Simulation summary

| Compound | Symmetry | System | Functional | Volume [Å³ per atom] | experiment |
|---|---|---|---|---|---|
| ordered AlP0.5Sb0.375As0.125 | #160 | (0001) biaxial strain, ε = -4.5% | PBEsol | 22.4 | - |
| ordered Ga0.5Al0.5P | #160 | 12% unlike-species pairs, R3m ordering | GFN1-xTB (tight binding) | 21.9 | - |
| ordered Sn0.25Ge0.75C | #156 | - | GFN1-xTB (tight binding) | 12.6 | - |
| ordered Ge0.5Si0.5O2 | #65 | - | PET-OMAD-S (machine-learned potential) | 8.6 | - |
| CoFe2Mn | #10 | - | PBE | 11.4 | - |
| CdO2Sn | #99 | - | PBE+D3(BJ) | 16.7 | - |
| B2MnNiP2 | #6 | (010) biaxial strain, ε = -2.4% | PBEsol | 10.3 | - |
| Ge2Si4Ta2Zr | #5 | - | MACE-MPA-0 (machine-learned potential) | 15.5 | - |
| BaO6PbTi2 | #38 | -1.6% [001] uniaxial strain | PBEsol | 12.5 | - |
| NbO5Ta | #11 | -1.2% [010] uniaxial strain | PET-OMat-S (machine-learned potential) | 14.3 | - |
| Ba2O6PbZr | #123 | -2% [110] uniaxial strain | PBEsol | 15.0 | - |
| NaLaTi2O6 | P4/mmm | - | SevenNet-l3i5 (machine-learned potential) | 12.0 | - |
| 33R-SiC | R3m | - | GFN1-xTB (tight binding) | 11.3 | SiC (P3m1): volume = 10.34 Å³/atom (diffraction) |
| Au4Co | #2 | - | EAM (force field) | 15.8 | - |
| Ge5Si5Sn2 | #156 | +1% [11-20] uniaxial strain | LDA | 22.6 | - |
| ordered GaP0.5As0.5 | #156 | (0001) biaxial strain, ε = +1.6% | GFN1-xTB (tight binding) | 23.8 | - |